Simulation summary

crystal  symmetry  system  experiment  theory  remark  result
ordered WS$_{1.5}$Se$_{0.5}$  P3m1  Te$_{\mathrm{S}}$ (site 3 of 3), 1 in every 12 substituted  -  PBE0@PBE  -  theoretical width of the largest electronic gap close to E$_F$ 1.853 eV; theoretical electronic gap between occupied and empty levels 1.853 eV
Ca$_3$SiN  Pm-3m  -  -  PET-OMat-S (machine-learned potential)  -  atomic volume 22 Å3/atom
rhombohedral Al4C3  R-3m  P substituting for C (5-fold site), 1 in 12  -  GGA-PBE  -  unit-cell edge length a 3.409 Å; c 25.52 Å; mean dopant-site bond length (CN = 5) 2.286 Å; relative change in mean atomic volume 4.979 %
ordered Ba$_{0.5}$Sr$_{0.5}$F$_2$(100)  P4/nmm  thickness t = 4.2 Å  -  r2SCAN meta-GGA  -  theoretical E$_g$ 6.6 eV
BaHfS3  P3m1  (11-20) surface, 8.9 Å film  -  PBE0@PBE  -  electron affinity χ 1.8 eV
MgCoO2  R-3m  Bi substituting for Co, 14.3% Bi  -  GGA-PBEsol  -  net magnetic moment of the simulation cell (spin only) 17 μ_B; largest local magnetic moment (spin contribution) 2.450 μ_B
In2SeS  P-3m1  sheet, 2 layers  -  PBE+D3(BJ)  -  E$_{vac}$ − E$_{VBM}$ 5.8 eV
orthorhombic GeSe  -  two-dimensional structure, 3-layer  GeSe (Pnma): smallest direct gap = 1.52 eV (nanostructure, 4 layers, diffuse reflectance)  PBE0@PBE  -  theoretical smallest direct gap 2.026 eV
TaNbAsP(100)  Imm2  thickness t = 8.4 Å  -  PET-OMat-S (machine-learned potential)  -  surface formation energy 2.3 J/m2
BiSbS3  Cm  sheet, 2 layers  -  vdW-DF-cx  doubtful  E$_{vac}$ − E$_{VBM}$ 5.8 eV
H$_4$CdZnO$_4$  P2/m  two-dimensional structure, 1L nanosheet  -  r2SCAN+D3(BJ)  -  distance between the outermost atomic planes 4.107 Å; unit-cell edge length a 3.312 Å; unit cell dimension b 5.828 Å
WMo$_3$S$_4$Se$_4$  Cm  neutral V$_{\mathrm{S}}$ (site 3 of 4), 24-atom simulation cell  -  HSE06@PBE  -  theoretical width of the largest electronic gap close to E$_F$ 0.783 eV; theoretical electronic gap between occupied and empty levels 0.783 eV
Zn$_2$GaAl$_3$O$_8$  R-3m  -  -  SevenNet-0 (machine-learned potential)  -  enthalpy of formation -2.4 eV/atom
vacancy-ordered double perovskite Cs$_2$WCl$_6$  -  Sc$_{\mathrm{W}}$, 1 in every 4 substituted  -  GGA-PBEsol  doubtful  DOS within ~0.4 eV of E$_F$ 0.565 states/eV per atom
ZnIn$_2$S$_4$  -  neutral V$_{\mathrm{In}}$ (4-fold site) in a sheet, 28-atom simulation cell  -  r2SCAN+D3(BJ)  doubtful  E$_{vac}$ − E$_F$ 7.0 eV
Pb$_2$Mg$_3$As$_2$O$_2$  I4/mmm  neutral V$_{\mathrm{Mg}}$ (4-fold site), 36-atom simulation cell  -  GGA-PBEsol  -  average outward displacement of the defect's nearest neighbors 0.125 Å; largest host-atom relaxation distance 0.590 Å
2H-AlP  -  Pb$_{\mathrm{Al}}$, 1 in every 18 substituted  -  r2SCAN meta-GGA  -  unit-cell edge length a 3.895 Å; c 6.381 Å; mean dopant-site bond length (CN = 4) 2.660 Å; relative change in mean atomic volume 2.235 %
AlRu  -  thin (110)-oriented layer, thickness ≈ 8 Å, Ti substituted for the outermost Al  -  PW91  -  E$_{vac}$ − E$_F$ 4.8 eV
RuC2  Pmmn  neutral O interstitial, 24-atom cell  -  r2SCAN meta-GGA  -  DOS within ~0.4 eV of E$_F$ 0.466 states/eV per atom
Hf$_2$IrPtSi$_2$  Pmc2$_1$  -  -  GGA-PBEsol  -  unit-cell edge length a 3.877 Å; unit cell dimension b 7.434 Å; c 6.492 Å
Cd3Hg2SeTe4  I-4m2  (100) surface, 4.6 Å film  -  r2SCAN meta-GGA  doubtful: it includes the strain energy of another functional's geometry  surface formation energy 0.2 J/m2
CaAg(001)  Cmcm  thickness t = 13.7 Å  -  MACE-MPA-0 (machine-learned potential)  -  surface formation energy 0.6 J/m2
In3P2As  P3m1  (11-20) surface, 6.4 Å film  -  HSE06@PBE  -  E$_{vac}$ − E$_{VBM}$ 5.5 eV
ordered Mg$_{0.75}$Zn$_{0.25}$O(11-20)  R-3m  thickness t = 4.5 Å  -  GGA-PBEsol  -  average nearest-neighbour interatomic distance 2.036 Å; slab thickness between the outermost nuclei 2.937 Å; closest atom–atom distance 1.982 Å
Cd$_2$HgS$_2$Se(11-20)  P3m1  thickness t = 6.4 Å  -  GGA-PBE  -  surface formation energy 0.3 J/m2
ordered Mo$_{0.75}$W$_{0.25}$S$_2$  Imm2  neutral W$_{\mathrm{Mo}}$ (site 1 of 2), 24-atom host supercell, chemical potentials taken from the elemental phases  -  r2SCAN+D3(BJ)  -  defect formation enthalpy ΔH$_f$ 0.2 eV
ordered GaSe$_{0.5}$S$_{0.5}$  Cm  two-dimensional structure, 4-layer  -  r2SCAN+D3(BJ)  doubtful  E$_{vac}$ − E$_{VBM}$ 5.4 eV
ZrMoN$_2$(11-20)  P-6m2  thickness t = 9.0 Å  -  GGA-PBE  -  DOS within ~0.2 eV of E$_F$ 0.668 states/eV per atom
ordered Hf$_{0.5}$Ti$_{0.5}$Si$_2$(010)  Amm2  thickness t = 5.4 Å  -  AM05  doubtful: it includes the strain energy of another functional's geometry  surface formation energy 2.3 J/m2
AgAlTe2  P3m1  -  -  PET-MAD-S 1.6 (machine-learned potential)  without LO-TO splitting  maximum zone-center phonon frequency (no LO-TO splitting) 360 cm-1
Li$_2$ZrTeO$_6$  R3  neutral V$_{\mathrm{Zr}}$, 40-atom simulation cell  undoped Li2ZrTeO6 (R3): band gap = 4.06 eV  GGA-PBEsol  -  theoretical width of the largest electronic gap close to E$_F$ 2.324 eV; theoretical electronic gap between occupied and empty levels 0.000 eV
hexagonal GaS  -  neutral Ga$_{\mathrm{S}}$, supercell of 32 atoms, under sulfur-rich conditions  -  DFT-LDA  doubtful: it includes the strain energy of another functional's geometry  defect formation enthalpy ΔH$_f$ 5.4 eV